Simulation summary

| Compound | System | Method | Volume [Å³ per atom] | experiment |
|---|---|---|---|---|
| β-quartz SiO₂ | +0.5% uniaxial deformation along [0001] | BKS (force field) | 13.8 | unstrained SiO2 (P6222): volume = 13.23 Å³/atom (diffraction) |